Ag2O3 (Fdd2): calculated and measured properties

Formation energy
- calculated, MACE-MPA-0+D3(BJ) (machine-learned potential): -0.087 eV/atom
- calculated, vdW-DF2: -0.267 eV/atom
- calculated, HSE06: 0.276 eV/atom
- calculated, r2SCANh: 0.067 eV/atom
- calculated, PBEsol: -0.038 eV/atom
- calculated, LDA: -0.255 eV/atom
- calculated, SevenNet-l3i5 (machine-learned potential): 0.068 eV/atom
- calculated, SevenNet-0 (machine-learned potential): 0.05 eV/atom
- calculated, r2SCAN: -0.045 eV/atom
- calculated, PBE: 0.027 eV/atom
- calculated, r2SCAN+U: -0.133 eV/atom
- calculated, WC: -0.088 eV/atom
- calculated, HSEsol: 0.204 eV/atom
- calculated, r2SCAN+rVV10: -0.088 eV/atom
- measured: 33.9 kJ/mol, or 0.0703 eV/atom (formation enthalpy, 298 K)
- measured: 33.89 kJ/mol, or 0.07025 eV/atom (formation enthalpy)
- measured: 34 kJ/mol, or 0.0705 eV/atom (formation enthalpy)

Volume
- calculated, PBEsol0: 12.12 Å³/atom
- calculated, r2SCAN: 12.51 Å³/atom
- calculated, PBE: 13.25 Å³/atom
- calculated, PET-OMat-S+D3(BJ) (machine-learned potential): 12.53 Å³/atom
- calculated, r2SCANh: 12.42 Å³/atom
- calculated, SevenNet-0 (machine-learned potential): 13.65 Å³/atom
- calculated, PBEsol: 12.33 Å³/atom
- calculated, r2SCAN0: 12.26 Å³/atom
- calculated, SevenNet-l3i5 (machine-learned potential): 13.33 Å³/atom
- calculated, HSE06: 12.69 Å³/atom
- calculated, r2SCAN+U: 12.51 Å³/atom
- calculated, r2SCAN+D4+SOC: 12.31 Å³/atom
- calculated, PBEsol+U+D3: 12.06 Å³/atom
- calculated, LDA: 11.85 Å³/atom
- measured: 12.36 Å³/atom (diffraction)

Density
- calculated, r2SCANh: 7.05 g/cm³
- calculated, r2SCAN+U: 7 g/cm³
- calculated, PBE: 6.612 g/cm³
- calculated, HSEsol: 7.21 g/cm³
- calculated, HSE06: 6.901 g/cm³
- calculated, r2SCAN: 7 g/cm³
- calculated, r2SCAN+rVV10: 7.16 g/cm³
- calculated, PBEsol: 7.105 g/cm³
- measured: 7.084 g/cm³